Computed values

Crystal	Space group	Case	observed	Method	Atomic volume [Å3/atom]
Nb$_4$Cr$_3$Cu$_3$	P$\bar{3}$m1	-	-	r²SCAN	14.7
LiPb$_3$MnTa$_4$S$_9$	R3m	-	-	r2SCAN+rVV10	20.0
InTaO2	P-1	-	-	r²SCAN	15.9
Sr2NiGa5Si	Cmcm	-	-	GGA-PBEsol	19.5
TcNiSi$_2$	P2$_1$	-	-	r²SCAN	12.3
Rb$_2$LaF$_5$	Pnma	-	-	PBE0	19.8
W$_{11}$O$_4$N$_{16}$	Cm	-	-	HSE	10.3
ZnBe$_5$N$_4$	Pmmn	-	-	r²SCAN	7.8
TiNbN2	R-3m	-	-	r²SCAN	10.1
HfTiMn$_4$	R3m	-	-	r²SCAN	14.9
SrZnSn$_5$	P1	-	-	r²SCAN	32.2
Pr3Lu3CrSbTe	P-6	-	-	r²SCAN	29.1
SrTaCu2As3	P42/mnm	-	-	r²SCAN	21.6
AgInO(AsO4)	Pnma	-	-	r2SCAN+rVV10	13.5
RaSnWO$_6$	Cmcm	-	-	r²SCAN	16.2
alpha-ZrSb$_2$	-	-	volume 24.13 Å³/atom (diffraction)	r2SCAN+rVV10	24.5
SrSmCrRuO$_6$	P2$_1$	-	-	r²SCAN	11.7
Ba$_2$PdMoTe$_4$	P1	-	-	r²SCAN	34.7
Nb5MoBiSb	Pmm2	-	-	r²SCAN	18.4
Cu2ScAlO4	P21/m	-	-	r²SCAN	11.3
BiMnRhSe$_4$	Pnma	-	-	r2SCAN+rVV10	21.7
CaZnSnN2	R-3m	-	-	r²SCAN	14.8
Fe2HfSi	Fm-3m	-	-	r²SCAN	12.5
Cu2Sc2O5	P21/m	-	Cu2Sc2O5 (Pna21): volume 11.26 Å³/atom (diffraction)	r2SCAN+U	11.7
Ti$_{10}$NbW$_3$N$_{14}$	P1	-	-	r²SCAN	9.7
MnRhZrO$_5$	P$\bar{1}$	-	-	r2SCAN+U	10.9
BaBiSnF$_7$	Pca2$_1$	-	-	r²SCAN	16.6
ZrTiS6	Pm	-	-	r2SCAN+rVV10	19.8
LaMnFeCrN$_4$	P3$_1$	nonmagnetic calculation	-	r²SCAN	11.5
TiMo3Sn2	P-3m1	-	-	r²SCAN	17.2
AgPt$_2$S$_3$	R$\bar{3}$m	-	-	r²SCAN	19.2
CaTiC	P-3	-	-	r²SCAN	19.3